First-principles data

Stillinger-Weber (force field) run on Zn4S2SeTe (P3m1, no. 156) finished: lowest Γ-point phonon frequency excluding acoustic modes (imaginary reported as negative) = 55.73 cm^-1
SevenNet-0 (machine-learned potential) run on W3CrFe8 (P3m1) finished: lowest Γ-point phonon frequency excluding acoustic modes (imaginary reported as negative) = 80.02 cm^-1
r2SCAN+D3(BJ)-ATM run on rock-salt TiN (Fm-3m), +2% uniaxial strain along [001] finished: lowest Γ-point phonon frequency excluding acoustic modes (imaginary reported as negative) = 471.7 cm^-1
PBEsol run on PZT 50/50 (R3m, no. 160) finished: lowest Γ-point phonon frequency excluding acoustic modes (imaginary reported as negative) = -67.21 cm^-1, average high-frequency dielectric constant = 6.916, zero-frequency electronic refractive index (directional average) = 2.630, birefringence n_∥ − n_⊥ relative to the optic axis = -0.094; vs expt.: PbZr0.5Ti0.5O3 (alloy, P4mm): refractive index = 2.54 (film, ellipsometry at 633 nm); PbZr0.5Ti0.5O3 (perovskite, P4mm): electronic permittivity = 5.64 (film, spectroscopic ellipsometry)
LDA run on Y3C2Br (P-3m1, no. 164), +0.75% biaxial strain parallel to (0001) finished: lowest Γ-point phonon frequency excluding acoustic modes (imaginary reported as negative) = -155.8 cm^-1
rigid-ion Morse (force field) run on nickel stannate (R3c, no. 161) finished: lowest Γ-point phonon frequency excluding acoustic modes (imaginary reported as negative) = 144.6 cm^-1
PET-MAD-S 1.6 (machine-learned potential) run on δ-yttrium dihydride finished: lowest Γ-point phonon frequency excluding acoustic modes (imaginary reported as negative) = 899.4 cm^-1
PBEsol run on cubic BaSi2 (P4132) finished: lowest Γ-point phonon frequency excluding acoustic modes (imaginary reported as negative) = 53.52 cm^-1
PBEsol run on NaIO2F2 (Cmcm, no. 63) finished: lowest Γ-point phonon frequency excluding acoustic modes (imaginary reported as negative) = 44.21 cm^-1, average high-frequency dielectric constant = 2.803, zero-frequency electronic refractive index (directional average) = 1.674
PET-OMAD-S (machine-learned potential) run on α-germanium monotelluride (R3m, no. 160) finished: lowest Γ-point phonon frequency excluding acoustic modes (imaginary reported as negative) = 71.79 cm^-1
PBEsol run on PNbS4 (I-4, no. 82), -2% biaxial strain parallel to (001) finished: lowest Γ-point phonon frequency excluding acoustic modes (imaginary reported as negative) = 100.3 cm^-1
PBE+D3(BJ) run on tetradymite-type Sb2SeTe2, -0.8% biaxial strain parallel to (0001) finished: lowest Γ-point phonon frequency excluding acoustic modes (imaginary reported as negative) = 49.53 cm^-1
GFN1-xTB (tight binding) run on wurtzite AlP (P63mc), -1.2% biaxial strain in the (11-20) plane finished: lowest Γ-point phonon frequency excluding acoustic modes (imaginary reported as negative) = 90.71 cm^-1
PBE run on cubic perovskite CsCdF3 (Pm-3m) finished: lowest Γ-point phonon frequency excluding acoustic modes (imaginary reported as negative) = 74.61 cm^-1, average high-frequency dielectric constant = 2.592, zero-frequency electronic refractive index (directional average) = 1.610, birefringence n_∥ − n_⊥ relative to the optic axis = 0.000
PBEsol run on zinc blende gallium antimonide, -0.75% biaxial strain parallel to (110) finished: lowest Γ-point phonon frequency excluding acoustic modes (imaginary reported as negative) = 214.6 cm^-1
PBEsol run on Sr2SbCl (P4/mmm, no. 123) finished: lowest Γ-point phonon frequency excluding acoustic modes (imaginary reported as negative) = -28.24 cm^-1